## WNbC2 [Pmm2]
r2SCAN+SOC results
formation energy per atom: -0.20 eV per atom

## Li3BN2 [P42/mnm], at 15 GPa
LDA results
cell volume per atom: 7.6 Å³/atom
measured: Li3BN2 (P42/mnm) at ambient pressure: volume 9.45 Å³/atom (diffraction)

## Ba3SeTe2 [Immm]
vdW-DF3-opt2 results
calculated band-gap energy: 1.52 eV

## IrRh3 [I4/mmm]
r²SCAN results
ρph(300 K) in the ab plane: 6.058 uOhm cm
ρc (phonon-limited, 300 K): 6.703 uOhm cm
electron-phonon coupling parameter: 0.405
mean free path le of conduction electrons at 300 K: 7.139 nm

## ordered HfAuIn0.75Ga0.25 [P-43m]
r²SCAN results
harmonic average of the effective mass of holes over crystal directions: 0.511 m_e
largest normal-mode wavenumber at the simulation cell's Brillouin-zone center: 183.4 1/cm
mixing energy relative to HfAuIn and HfAuGa in the F-43m structure: 8.794 meV/atom

## ScZrPd6 [P4/mmm]
PET-OMat-S (machine-learned potential) results
cell volume per atom: 16.2 Å³/atom

## ilmenite-type calcium stannate, -2% uniaxial strain along [11-20]
CAM-B3LYP results
min. optical phonon freq. at Γ (imag. as negative): 160.9 1/cm

## ordered Cd0.25Mg0.75Se [Pmm2]
PBEsol+D3(BJ) results
min. optical phonon freq. at Γ (imag. as negative): 41.60 1/cm
average high-frequency dielectric constant: 5.296
long-wavelength index of refraction (isotropic average): 2.301

## In2Al2As3P [R3m]
HSE results
calculated band-gap energy: 1.48 eV

## Au3TaSe2Te2 [Cmm2]
HSE results
conduction-band effective mass: 0.32 m_e

## LiVCoAl [F-43m], +1.2% biaxial strain in the (001) plane
vdW-DF-cx results
E_strain: 2.664 meV/atom
half-trace of the in-plane stress tensor (compression negative): 3.115 GPa

## Ta2Ni [Fmmm]
HSE results
cell volume per atom: 15.4 Å³/atom
measured: Ta2Ni (I4/mcm): volume 15.55 Å³/atom (diffraction)

## Ru3ZnSiGe [I4/mmm]
LDA results
remark: doubtful: it includes the strain energy of another functional's geometry
formation energy per atom: -0.32 eV per atom

## ordered Mg0.5Cd0.5S0.5Te0.5 [P3m1], +1% uniaxial strain along [0001]
HSEsol results
cell volume per atom: 28.4 Å³/atom

## LaY3O6 [R3]
r²SCAN results
unit-cell parameter a: 5.894 Å
lattice parameter c: 15.16 Å
volumetric mass density: 5.479 g cm⁻³
average nearest-neighbour interatomic distance: 2.252 Å

## HfZrTiS2Se4 [Cm]
r2SCAN+rVV10 results
calculated band-gap energy: 0.36 eV

## KIBr2 [P6_3/mmc]
HISS results
elastic stiffness c13: 8.17 GPa
elastic stiffness c33: 22.29 GPa
elastic stiffness c44: 0.43 GPa
isotropic Poisson ratio (VRH): 0.427

## TaCrC [P3m1]
HSE results
cell volume per atom: 11.6 Å³/atom

## ordered SnS0.2Te0.8 [C2/m]
HSE12 results
calculated smallest valence-to-conduction band gap at the same k-point: 0.259 eV

## RbBa2O6At [R-3]
LDA results
harmonic average of the effective mass of holes over crystal directions: 1.778 m_e

## La2ZnHgHf2As6 [Pm]
GGA-PBEsol results
K0: 71 GPa

## AlInO2 [I4mm], +1% uniaxial strain along [110]
GGA-PBEsol results
min. optical phonon freq. at Γ (imag. as negative): 196.8 1/cm
average high-frequency dielectric constant: 4.866
long-wavelength index of refraction (isotropic average): 2.206

## HgZn4Te4S [I-4]
LDA results
remark: without LO-TO splitting
highest Γ-point phonon frequency: 297 1/cm

## LaPtSi3 [Fmm2]
HISS results
density of states within about 0.4 eV of the Fermi energy: 0.212 states/eV per atom